Calculations on the molybdenum rhenium boride MoRe2B (space group Cmcm) (compare: mixture) with DFT-PBEsol yield a volume in PBEsol of 12.40 Å³ per atom and a formation energy in PBEsol of -0.284 eV per atom.
Calculations on full-Heusler Fe2GeTi (compare: mixture) with DFT-PBEsol yield a volume in PBEsol of 11.65 Å³ per atom and a formation energy in PBEsol of -0.557 eV per atom.
With DFT-PBEsol, we obtain for the strontium copper oxide SrCu2O2 (space group I4_1/amd) (compare: mixture) a volume in PBEsol of 14.29 Å³ per atom and a formation energy in PBEsol of -1.399 eV per atom.
Calculations on pyrochlore O13Pb4Ru4 (compare: elements) with DFT-PBEsol yield a volume in PBEsol of 12.65 Å³ per atom, a formation energy in PBEsol of -1.169 eV per atom and a largest moment on an atom in PBEsol of 0.00 μB.
In experiments on Cu3Sb (phase not stated), the formation enthalpy is -2.5 kcal/mol (298 K). Calculations on Cu3Sb (tricopper antimonide) (space group P6_3/mmc) (compare: elements) with DFT-PBEsol yield a volume in PBEsol of 14.27 Å³ per atom and a formation energy in PBEsol of 0.061 eV per atom.
Calculations on intermetallic BaMgIr (space group P4/nmm) (compare: mixture) with DFT-PBEsol yield a volume in PBEsol of 24.23 Å³ per atom and a formation energy in PBEsol of -0.173 eV per atom.
With DFT-PBEsol, we obtain for Co4Ge2Si7Th7 (space group Pm) (compare: mixture) a volume in PBEsol of 19.94 Å³ per atom, a formation energy in PBEsol of -0.782 eV per atom and a largest moment on an atom in PBEsol of 0.00 μB.
With DFT-PBEsol, we obtain for the iron titanium silicide Fe2TiSi (space group Fm-3m) (compare: elements) a volume in PBEsol of 11.13 Å³ per atom and a formation energy in PBEsol of -0.776 eV per atom.
With DFT-PBEsol, we obtain for the lanthanum silver antimonide La6AgSb5 (space group C2/m) (compare: mixture) a volume in PBEsol of 33.14 Å³ per atom and a formation energy in PBEsol of -1.038 eV per atom.
Calculations on the tantalum indium carbide Ta3In2C2 (space group P-3m1) (compare: mixture) with DFT-PBEsol yield a volume in PBEsol of 15.30 Å³ per atom and a formation energy in PBEsol of -0.458 eV per atom.
Calculations on Ba13Au14Bi14 (space group P-3) (compare: mixture) with DFT-PBEsol yield a volume in PBEsol of 32.48 Å³ per atom and a formation energy in PBEsol of -0.736 eV per atom.
Calculations on the platinum rhodium selenide Pt3Rh6Se16 (space group P2/m) (compare: mixture) with DFT-PBEsol yield a volume in PBEsol of 19.62 Å³ per atom and a formation energy in PBEsol of -0.398 eV per atom.
Calculations on intermetallic Ta2Au6Al (space group C2/m) (compare: mixture) with DFT-PBEsol yield a volume in PBEsol of 16.72 Å³ per atom and a formation energy in PBEsol of -0.197 eV per atom.
With DFT-PBEsol, we obtain for the yttrium thorium germanide Y3ThGe3 (space group R3c) (compare: mixture) a volume in PBEsol of 24.43 Å³ per atom and a formation energy in PBEsol of -0.851 eV per atom.
In experiments on GaNi (Pm-3m), the volume is 12.09 Å³/atom (diffraction) and the formation enthalpy is -89.81 kJ/mol (powder, 298 K, direct synthesis calorimetry). Calculations on B2 GaNi (compare: structure) with DFT-PBEsol yield a volume in PBEsol of 11.86 Å³ per atom and a formation energy in PBEsol of -0.413 eV per atom.
With DFT-PBEsol, we obtain for As4Ga2GeZn (space group I-4) (compare: mixture) a volume in PBEsol of 22.51 Å³ per atom and a formation energy in PBEsol of -0.217 eV per atom.